Simulation summary

LiSbOS (R3m) by DFT (PBEsol) => cell parameter a 3.585 angstrom, c 17.03 angstrom, volumetric mass density 4.647 g/cm3, mean nearest-neighbour distance 2.421 angstrom
Zr3Si3N8 (R3), +1% uniaxial strain along [0001] by DFT (PBE) => cell parameter a 9.272 angstrom, c 6.814 angstrom, volumetric mass density 4.616 g/cm3, mean nearest-neighbour distance 1.816 angstrom, shortest Si–X distance (X in the first shell) 1.715 angstrom, distance from Si to its farthest first-shell neighbor 1.829 angstrom
ordered In0.6Ga0.4Sb (Cm, no. 8), -1.2% uniaxial strain along [100] by DFT (r2SCAN) => cell parameter a 14.78 angstrom, cell length b 4.523 angstrom, c 11.06 angstrom, volumetric mass density 5.606 g/cm3, mean nearest-neighbour distance 2.722 angstrom, shortest Ga–X distance (X in the first shell) 2.657 angstrom
ordered InP0.4As0.6 (Imm2, no. 44) by DFT (PBE) => cell parameter a 4.311 angstrom, cell length b 21.56 angstrom, c 6.088 angstrom, volumetric mass density 5.052 g/cm3, mean nearest-neighbour distance 2.619 angstrom, shortest In–X distance (X in the first shell) 2.589 angstrom
Ba2PCl (R-3m, no. 166), -1.5% biaxial strain in the (10-10) plane by DFT (PBEsol) => cell parameter a 4.608 angstrom, c 22.00 angstrom, volumetric mass density 4.256 g/cm3, mean nearest-neighbour distance 3.166 angstrom, shortest Cl–X distance (X in the first shell) 3.304 angstrom, distance from Cl to its farthest first-shell neighbor 3.330 angstrom [lab value: unstrained Ba2PCl (R-3m): a = 4.631, c = 22.71 Å (diffraction); unstrained Ba2PCl (anti-α-NaFeO2 type, R-3m): density = 4.01 g/cm³]
V2Nb3Ta2C7 (R3m), -2% uniaxial strain along [0001] by DFT (r2SCAN) => cell parameter a 3.134 angstrom, c 51.83 angstrom, volumetric mass density 9.339 g/cm3, mean nearest-neighbour distance 2.173 angstrom, shortest Nb–X distance (X in the first shell) 2.194 angstrom, distance from Nb to its farthest first-shell neighbor 2.247 angstrom
α-B2O3 (P3_121, no. 152) by DFT (PBEsol) => cell parameter a 4.351 angstrom, c 8.340 angstrom, volumetric mass density 2.536 g/cm3, mean nearest-neighbour distance 1.372 angstrom [lab value: a = 4.336, c = 8.34 Å, density = 2.56 g/cm³ (B2O3-I (hexagonal))]
AuAgO8Br2 (R3m, no. 160) by PBE+D3(BJ) => cell parameter a 6.418 angstrom, c 26.30 angstrom, volumetric mass density 3.147 g/cm3, mean nearest-neighbour distance 1.764 angstrom
ScAlN2 (I41/amd), +0.8% biaxial strain in the (001) plane by DFT (PBEsol) => cell parameter a 4.384 angstrom, c 8.321 angstrom, volumetric mass density 4.151 g/cm3, mean nearest-neighbour distance 2.033 angstrom, shortest N–X distance (X in the first shell) 1.986 angstrom, distance from N to its farthest first-shell neighbor 2.194 angstrom
Ni2PtPd (C2/m, no. 12), -3% biaxial strain in the (001) plane by DFT (PBEsol) => cell parameter a 8.235 angstrom, cell length b 2.586 angstrom, c 4.752 angstrom, volumetric mass density 13.92 g/cm3, mean nearest-neighbour distance 2.530 angstrom, shortest Pt–X distance (X in the first shell) 2.530 angstrom
ordered ZnS0.75Se0.25 (P3m1, no. 156) by DFT (PBEsol) => cell parameter a 3.835 angstrom, c 12.57 angstrom, volumetric mass density 4.530 g/cm3, mean nearest-neighbour distance 2.332 angstrom
Cu2PbTiO4 (I-4m2, no. 119), at 5 GPa by DFT (PBE) => cell parameter a 4.131 angstrom, c 11.89 angstrom, volumetric mass density 7.303 g/cm3, mean nearest-neighbour distance 2.079 angstrom, shortest O–X distance (X in the first shell) 1.936 angstrom, distance from O to its farthest first-shell neighbor 2.066 angstrom
LaAlO3 (Imma, no. 74) by DFT (PBEsol) => cell parameter a 5.343 angstrom, cell length b 7.545 angstrom, c 5.367 angstrom, volumetric mass density 6.566 g/cm3, mean nearest-neighbour distance 2.012 angstrom [lab value: LaAlO3 (rhombohedral perovskite, R-3c): density = 6.51 g/cm³]
Ge3Si3N8 (R-3m), +1% biaxial strain in the (0001) plane by DFT (PBE) => cell parameter a 5.748 angstrom, c 13.98 angstrom, volumetric mass density 5.157 g/cm3, mean nearest-neighbour distance 1.919 angstrom, shortest Ge–X distance (X in the first shell) 1.910 angstrom, distance from Ge to its farthest first-shell neighbor 1.989 angstrom
MnZn2Te3 (Cm, no. 8), +1.6% uniaxial strain along [100] by DFT (PBE) => cell parameter a 7.607 angstrom, cell length b 13.21 angstrom, c 4.437 angstrom, volumetric mass density 5.210 g/cm3, mean nearest-neighbour distance 2.684 angstrom, shortest Te–X distance (X in the first shell) 2.677 angstrom
Cs2V2OF10 (P2/c, no. 13) by PBE+U => cell parameter a 6.912 angstrom, cell length b 5.808 angstrom, c 15.51 angstrom, ∠(a, c) of the conventional cell 103.0 deg
La2MnAlO6 (P4/mmm, no. 123), at 12 GPa by DFT (PBE) => cell parameter a 3.791 angstrom, c 7.527 angstrom, volumetric mass density 6.995 g/cm3, mean nearest-neighbour distance 2.034 angstrom, shortest Al–X distance (X in the first shell) 1.842 angstrom, distance from Al to its farthest first-shell neighbor 1.896 angstrom
ZnS (P63mc) by DFT (PBEsol) => cell parameter a 3.788 angstrom, c 49.52 angstrom, volumetric mass density 4.207 g/cm3, mean nearest-neighbour distance 2.320 angstrom, shortest Zn–X distance (X in the first shell) 2.319 angstrom, distance from Zn to its farthest first-shell neighbor 2.324 angstrom [lab value: a = 3.82, c = 50.08 Å (16-layer polytype, diffraction); ZnS (phase not stated): density = 4.1 g/cm³]
Zn5S2Se2Te (I-4m2), +3% uniaxial strain along [001] by DFT (PBEsol) => cell parameter a 3.942 angstrom, c 28.70 angstrom, volumetric mass density 5.040 g/cm3, mean nearest-neighbour distance 2.417 angstrom, shortest Se–X distance (X in the first shell) 2.447 angstrom, distance from Se to its farthest first-shell neighbor 2.449 angstrom
GeSi2O6 (C2, no. 5), +1% biaxial strain in the (100) plane by DFT (PBE) => cell parameter a 8.758 angstrom, cell length b 5.050 angstrom, c 5.642 angstrom, volumetric mass density 2.992 g/cm3, shortest O–X distance (X in the first shell) 1.639 angstrom, relative change in the (100) interplanar spacing -0.507 %
SrTiO3 (P4mm, no. 99), +0.8% biaxial strain in the (001) plane by DFT (PBEsol) => cell parameter a 3.920 angstrom, c 3.877 angstrom, volumetric mass density 5.115 g/cm3, mean nearest-neighbour distance 2.091 angstrom, shortest Sr–X distance (X in the first shell) 2.732 angstrom, distance from Sr to its farthest first-shell neighbor 2.782 angstrom [lab value: unstrained SrTiO3 (Pm-3m): density = 5.13 g/cm³ (synthetic)]
CaMgTi2P4 (P4/mmm, no. 123) by DFT (PBE) => cell parameter a 5.255 angstrom, c 5.219 angstrom, volumetric mass density 3.272 g/cm3, mean nearest-neighbour distance 2.610 angstrom
kagome LuMn6Sn6 (P6/mmm, no. 191), spins ferromagnetic by DFT (PBE) => cell parameter a 5.434 angstrom, c 8.967 angstrom, volumetric mass density 8.812 g/cm3, mean nearest-neighbour distance 2.759 angstrom [lab value: LuMn6Sn6 (P6/mmm): a = 5.508, c = 8.989 Å (powder X-ray diffraction)]
cadmium dolomite (MgCdC2O6), -0.5% biaxial strain in the (0001) plane by DFT (PBE) => cell parameter a 4.822 angstrom, c 15.94 angstrom, volumetric mass density 3.985 g/cm3, mean nearest-neighbour distance 1.483 angstrom, shortest C–X distance (X in the first shell) 1.297 angstrom, distance from C to its farthest first-shell neighbor 1.297 angstrom [lab value: unstrained MgCdC2O6 (dolomite type, R-3): a = 4.777, c = 15.641 Å]
TbGd2Pd (Pnma) by PBE+U => cell parameter a 7.145 angstrom, cell length b 9.914 angstrom, c 6.487 angstrom
MgGeTi2O6 (R3, no. 146) by DFT (PBE) => cell parameter a 5.196 angstrom, c 14.46 angstrom, volumetric mass density 4.253 g/cm3, mean nearest-neighbour distance 1.940 angstrom
PbSi6C7 (R3m, no. 160), -1% biaxial strain in the (0001) plane by DFT (PBEsol) => cell parameter a 3.131 angstrom, c 55.00 angstrom, volumetric mass density 4.904 g/cm3, mean nearest-neighbour distance 1.897 angstrom, shortest Si–X distance (X in the first shell) 1.830 angstrom, distance from Si to its farthest first-shell neighbor 1.913 angstrom
LuScTa2Se8 (Cm, no. 8) by DFT (PBE) => cell parameter a 19.30 angstrom, cell length b 5.021 angstrom, c 6.853 angstrom, volumetric mass density 6.078 g/cm3, mean nearest-neighbour distance 2.526 angstrom, ∠(a, c) of the conventional cell 93.29 deg
YScAlN3 (Imm2), +2.4% biaxial strain in the (001) plane by DFT (r2SCAN) => cell parameter a 3.227 angstrom, cell length b 4.771 angstrom, c 9.405 angstrom, volumetric mass density 4.652 g/cm3, mean nearest-neighbour distance 2.181 angstrom, shortest Sc–X distance (X in the first shell) 2.177 angstrom
KLiTe2 (P63/mmc) by DFT (PBE) => cell parameter a 4.958 angstrom, c 13.46 angstrom, volumetric mass density 3.492 g/cm3, mean nearest-neighbour distance 3.051 angstrom, shortest Li–X distance (X in the first shell) 3.181 angstrom, distance from Li to its farthest first-shell neighbor 3.181 angstrom
SnGeSTe (Cm) by DFT (PBE) => cell parameter a 7.602 angstrom, cell length b 4.187 angstrom, c 7.190 angstrom, volumetric mass density 5.356 g/cm3, mean nearest-neighbour distance 2.671 angstrom, ∠(a, c) of the conventional cell 108.0 deg
Ce2SnS5 (Pbam, no. 55), +0.5% biaxial strain in the (100) plane by DFT-LDA => cell parameter a 7.431 angstrom, cell length b 11.02 angstrom, c 3.982 angstrom, volumetric mass density 5.695 g/cm3, mean nearest-neighbour distance 2.653 angstrom, shortest S–X distance (X in the first shell) 2.573 angstrom